crystal & space group & system & experiment & functional & remark & result \\
\hline
HfTi2Se6 (hafnium titanium selenide) & C2/m, monoclinic & - & - & HSE06+D3(BJ) & doubtful & calculated smallest direct gap 0.448 eV \\
Mg2Sn5S5Se2 & R3m, rhombohedral & constrained to the Mg2Pb5S5Se2 lattice & - & LDA & - & calculated band gap 0.00 eV \\
C10H2I2O2S2 & C2/c & - & - & HSE06+D3 & - & calculated band gap 1.69 eV \\
Ni2CrAl3O8 (nickel chromium aluminum oxide) & R-3m, rhombohedral & - & - & PET-OMat-S (machine-learned potential) & - & volume 10.0 Å³/atom \\
Mg2GeSiN4 & I-42m, tetragonal & - & - & PET-OMat-S (machine-learned potential) & - & elastic constant C44 108.3 GPa; Poisson's ratio (Hill average) 0.251; longitudinal speed of sound in a polycrystal 8.741 km/s; transverse speed of sound in a polycrystal 5.039 km/s; elastic Debye temperature 741.4 K \\
ZrPbTe4 (zirconium lead telluride) & Cmc2_1, orthorhombic & at 1.5 gigapascals & - & rev-vdW-DF2 & - & volume 30.7 Å³/atom \\
C2H12Ga2N2 & P21/c & at 0.5 GPa & - & rVV10 & doubtful & hole mass (harmonic mean over directions) 1.913 m_e \\
Ba2VO3 (barium vanadium oxide) & C2/m, monoclinic & - & - & rMS-RPBEl & - & largest spin moment on one atom 2.388 μB \\
SrLaGaO4 (strontium lanthanum gallium oxide) & I4mm, tetragonal & - & - & PBEsol & - & energy of formation -2.81 eV/atom \\
MgC2 & P42/mnm & - & - & rev-vdW-DF2 & - & bulk modulus 82 GPa \\
La3Au2 intermetallic & I4/mmm, tetragonal & - & - & SevenNet-l3i5 (machine-learned potential) & doubtful: it relaxed to a cell whose proportions differ from the given one's by over 8% & shear modulus (Hill average) 12.92 GPa; Young's modulus (Hill average) 35.39 GPa; elastic constant C11 62.17 GPa; elastic constant C12 34.43 GPa; elastic constant C13 36.52 GPa; elastic constant C33 67.46 GPa \\
Cu3AsS4 & P-43m, cubic & - & Cu3AsS4 (phase not stated): formation enthalpy -172.2 kJ/mol (298 K, EMF) & PET-MAD-S 1.6 (machine-learned potential) & - & energy of formation -0.05 eV/atom \\
Mg2CuHg3O6 (magnesium copper mercury oxide) & C2/m, monoclinic & - & - & PBEsol & - & density 8.560 g/cm³; mean distance to the nearest neighbour 2.011 Å; lattice constant a 5.492 Å; lattice constant b 9.511 Å; lattice constant c 6.321 Å; β of the conventional cell 107.9 ° \\
ScAgIn2 & P4/mmm & P4/mmm order with 33% unlike pairs & - & PBEsol & doubtful: the cells may differ in a second way, such as a distortion that only some of them made, so their differences needn't come from the stated change & energy relative to the Fm-3m order -25.94 meV/atom \\
Bi4S3Te3 & R3m, rhombohedral & - & Bi2Te1.5S1.5 (alloy, R-3m): band gap 0.2 eV (ARPES at 10-80 K) & r2SCAN+D4 & - & calculated band gap 0.55 eV \\
TaNbCo4Mo2 intermetallic & P-4m2, tetragonal & (001) plane strained biaxially by +0.5% & - & PET-OMat-S (machine-learned potential) & - & energy relative to the unstrained cell 0.347 meV/atom; mean in-plane stress, positive in tension 0.823 GPa \\
Ni3AgInBi intermetallic & P-6m2, hexagonal & - & - & PET-OMat-S (machine-learned potential) & - & volume 16.7 Å³/atom \\
LiLa2NbO6 & R3 & - & - & PBEsol & doubtful & mean electron mass 2.04 m_e \\
Rb2AgP (rubidium silver phosphide) & Cmcm, orthorhombic & - & - & PBEsol & - & mean electron mass 0.37 m_e \\
Ti4SnSiC2 & P-6m2, hexagonal & - & - & r2SCAN & - & lattice constant a 3.111 Å; lattice constant c 13.24 Å; density 5.422 g/cm³; mean distance to the nearest neighbour 2.298 Å; shortest distance from Sn to its first shell of neighbours 2.949 Å; longest distance from Sn to its first shell of neighbours 3.111 Å \\
Mg4Zn3O7 (magnesium zinc oxide) & R3m, rhombohedral & (11-20) plane strained biaxially by -3% & - & rigid-ion Morse (force field) & - & volume 9.0 Å³/atom \\
In3PAs2 & I-4m2, tetragonal & - & In3PAs2 (alloy, F-43m): band gap 0.7 eV (0 K, transmission edge and photoluminescence) & PBE0 & - & calculated band gap 1.01 eV \\
SnSeTe & - & ultrathin sheet & - & r2SCAN+rVV10 & - & work function 5.60 eV \\
Ag2MoTe4 (silver molybdenum telluride) & I-42m, tetragonal & - & - & rev-vdW-DF2 & - & energy of formation 0.04 eV/atom \\
NpGa3 intermetallic & P4/mmm, tetragonal & +2.25% uniaxial deformation along [110], cell otherwise fixed & unstrained NpGa3 (Pm-3m): ordered moment 1.56 μB (polycrystal, for Np, 237Np Mössbauer hyperfine field) & HSE06 & not the ground state & density of states within about 0.4 eV of the Fermi level 0.343 states/eV per atom; largest spin moment on one atom 3.540 μB \\
Ti3Cu2In3 & P-62m & +1.6% biaxial strain in the (0001) plane & - & rVV10 & - & density of states within about 0.2 eV of the Fermi level 0.879 states/eV per atom; largest spin moment on one atom 0.000 μB; energy relative to the unstrained cell 4.203 meV/atom; mean in-plane stress, positive in tension 2.354 GPa \\
MgCd2Sc6Pb3 intermetallic & C2/m, monoclinic & - & - & PBEsol & - & density of states within about 0.4 eV of the Fermi level 0.974 states/eV per atom; shear modulus (Hill average) 34.41 GPa; Young's modulus (Hill average) 88.40 GPa; Poisson's ratio (Hill average) 0.285; longitudinal speed of sound in a polycrystal 4.001 km/s; transverse speed of sound in a polycrystal 2.196 km/s \\
HfZr4Zn intermetallic & P4/mmm, tetragonal & (100) plane strained biaxially by -0.75% & - & vdW-DF-cx & - & density of states within about 0.2 eV of the Fermi level 1.308 states/eV per atom \\
MoPd7 & I4/mmm & -0.75% biaxial strain in the (100) plane & - & r2SCAN & - & volume 14.8 Å³/atom \\
Co5NiCu intermetallic & I4mm, tetragonal & - & - & EAM (force field) & - & bulk modulus 168 GPa \\
Mg3TiRh4 intermetallic & P4/mmm, tetragonal & ε_[001] = +2.4%, uniaxial & - & PBEsol & - & volume 14.6 Å³/atom \\
CsOsF6 & R-3m & +1% uniaxial strain along [1-100], other dimensions held & - & HSE06 & - & mean distance to the nearest neighbour 2.054 Å; shortest distance from Os to its first shell of neighbours 1.892 Å; longest distance from Os to its first shell of neighbours 1.893 Å \\